Computed values

Compound; Symmetry; Case; Method; Remark; Calculated minimum direct band gap [eV]; expt.
SrTcO3; -; (110)-oriented film, ~10 Å thick, indexed on the ordered crystal's axes, outermost O replaced by S; HSEsol; -; 1.506; -
Hf3S2SeTe3; R3; sheet, 4 layers; mBEEF; doubtful: the gap is so narrow that the bands may be crossed or inverted; 0.824; -
Sr2SbBr; -; (001)-oriented film, ~10 Å slab cut parallel to {100} of the cubic parent structure, with As occupying the outermost Sb sites; HSE06; -; 1.682; -
zirconium(IV) selenide (ZrSe2); No. 29; -; rev-vdW-DF2; -; 0.806; ZrSe2 (P-3m1): smallest direct gap 1.61 eV
Mg2STe; No. 160; (11-20) surface plane, thickness t = 12.8 Å; HISS+SOC; -; 3.194; -
HCdOF; No. 31; (100) surface plane, thickness t = 12.1 Å; HSE12s; -; 4.214; -
AgVF6; No. 12; (100) surface plane, thickness t = 3.9 Å; r2SCAN; -; 1.008; -
magnesium telluride (MgTe); -; (010)-oriented film, ~14 Å thick; HSE06; -; 3.265; -
LaPtAs; No. 109; (110) surface plane, thickness t = 5.9 Å; HSE06; -; 0.745; -
Pb2SnS3; No. 44; (010) surface plane, thickness t = 8.8 Å; HSE06; -; 0.815; -
Al3As2Sb; P63mc; -; GW (G0W0 from r²SCAN); -; 1.577; -
RuPS; P21/c; -; GW (G0W0 from r²SCAN); -; 1.575; -
germanous oxide (GeO); No. 31; free-standing 2D crystal, layer count 1; r²SCAN+rVV10; -; 3.343; -
MgZnS2; No. 122; -; HSE06; -; 3.891; -
dipotassium ditungstate (K2W2O7); No. 14; -; HSE06; -; 4.419; -
Bi2Ge2O7; No. 12; (110) surface plane, thickness t = 5.7 Å; HSE12; -; 4.482; -
CsAlTe2; No. 140; (100) surface plane, thickness t = 13.5 Å; HSE06; -; 2.983; -
BaMgO2; No. 62; (001) surface plane, thickness t = 6.0 Å; TM; -; 2.823; -
alpha-tin(II) selenide; -; free-standing 2D crystal, layer count 1; HSE06; -; 1.730; bulk SnSe (orthorhombic layered Pmcn, Pnma): smallest direct gap 1.05 eV (300 K, polarised white-light reflection/transmission)
SiN2; No. 205; (110) surface plane, thickness t = 9.4 Å; HSE06; -; 2.128; -
CaMgS2; -; (001) film, about 8 Å thick (on the ordered crystal's own axes), with Cd for the outermost Mg; TASK; -; 3.794; -
Pb2CdS3; No. 63; (001) surface plane, thickness t = 11.7 Å; HSE12; -; 2.453; -
Tl2ZrBr6; No. 148; free-standing 2D crystal, 2L; HSE06; -; 3.732; -
AgBS2; No. 15; (001) surface plane, thickness t = 4.6 Å; HSEsol; -; 3.305; -